Computed values

Crystal  Space group  System  Method  Remark  Work function [eV]  measured
(0001)-oriented hexagonal ScCd3 surface  P63/mmc, no. 194  4.9 Å film  optB88-vdW  -  3.6  -
Li3Ga2  R-3m  (0001) surface, 18.4 Å film  DFT-PBE  -  4.2  -
rock-salt HfC  Fm-3m  (001) surface, 4.7 Å film  DFT-PBE  -  3.0  HfC (Fm-3m): work function = 3.4 eV
rhombohedral Bi3Se4  R-3m, no. 166  2D sheet, 2 layers  PBE+D3(BJ)  -  4.6  -
NbW4  Fmmm  (010) surface, 6.7 Å film  DFT-PBE  -  4.4  -
(100)-oriented orthorhombic CoPd surface  Pmmn, no. 59  9.2 Å film  DFT-PBEsol  -  4.5  -
(11-20)-oriented rhombohedral ordered PbS0.6Se0.4 surface  R-3m, no. 166  6.3 Å film  DFT (LDA)  -  4.5  -
BiSbSeTe2  -  neutral Te-on-Sb antisite in a sheet, 20-atom cell  DFT-PBE  -  4.6  -
(110)-oriented cubic tungsten surface  Im-3m, no. 229  8.9 Å film  BLYP+SOC  -  4.5  work function = 5.219 eV (single crystal, (110) face, thermionic emission)
(100)-oriented monoclinic Fe4Co surface  C2/m, no. 12  10.4 Å film  DFT-PBE  doubtful  4.5  -
(010)-oriented monoclinic ordered W0.5Mo0.5Si2 surface  P21/m, no. 11  6.8 Å film  DFT-PBE  -  4.3  -
(100)-oriented orthorhombic FeCoNi surface  Imm2, no. 44  6.2 Å film  RPBE  -  3.8  -
Co2ZrSi2  I4/mmm  (100) surface, 3.7 Å film  DFT-PBE  -  4.6  -
monoclinic ordered W0.5Mo0.5Te2  Pm, no. 6  2D sheet, 1 layer  DFT (LDA)  -  4.7  -
TaW2  Fmmm  (001) surface, 20.3 Å film  DFT-PBE  -  4.9  -
Li2PtSb  F-43m  (110) surface, 6.7 Å film  DFT-PBE  -  4.0  -
orthorhombic arsenic  Cmce, no. 64  2D sheet, 5 layers  PBE+D3(BJ)  -  4.3  As (R-3m): work function = 3.75 eV (polycrystal, not well substantiated, photoelectric)
(010)-oriented orthorhombic RuIrO4 surface  Cmmm, no. 65  6.3 Å film  DFT-r2SCAN  -  6.1  -
(101)-oriented D0c Pt3Al surface  -  6.7 Å film  DFT-PBE  -  5.2  -
WTe2  Pmn21  sheet, 1 layer  PBE+D3(BJ)  -  4.3  WTe2 (Pmn21): work function = 4.9 eV ((001) face, laser ARPES)
CrNbSe4  Pmn21  sheet, 2 layers  WC  -  5.2  -
(11-20)-oriented trigonal AlWRu surface  P3m1, no. 156  4.2 Å film  DFT-PBEsol  -  4.1  -
AuSn2Sb2  C2/c  (001) surface, 6.5 Å film  DFT-PBEsol  -  4.4  -
Ni2In3  -  thin film exposing the (0001) face, about 10 Å thick  DFT-PBEsol  -  4.2  -
HfTiN2  Pmmn  (010) surface, 8.8 Å film  rev-vdW-DF2  -  2.6  -
(100)-oriented orthorhombic MgInAl2Si2 surface  Pmn21, no. 31  7.9 Å film  PBE+D2  -  4.1  -
monoclinic TaMoSe4  Cm, no. 8  2D sheet, 1 layer  DFT (LDA)  -  5.7  -
(001)-oriented rock-salt tin carbide surface  -  9.5 Å film  PBE+SOC  -  4.1  -
(100)-oriented orthorhombic Ge2SiC surface  Pmn21, no. 31  9.3 Å film  optB86b-vdW  -  4.6  -
(110)-oriented cubic LiRuGa2 surface  Fm-3m, no. 225  4.3 Å film  DFT-PBEsol  -  3.9  -
PbTe  P63/mmc  (010) surface, 3.9 Å film  DFT-PBEsol  -  4.4  PbTe (cubic, Fm-3m): work function = 5 eV (298 K)
TaGe2  P6222  (0001) surface, 9.1 Å film  DFT-r2SCAN  -  4.4  -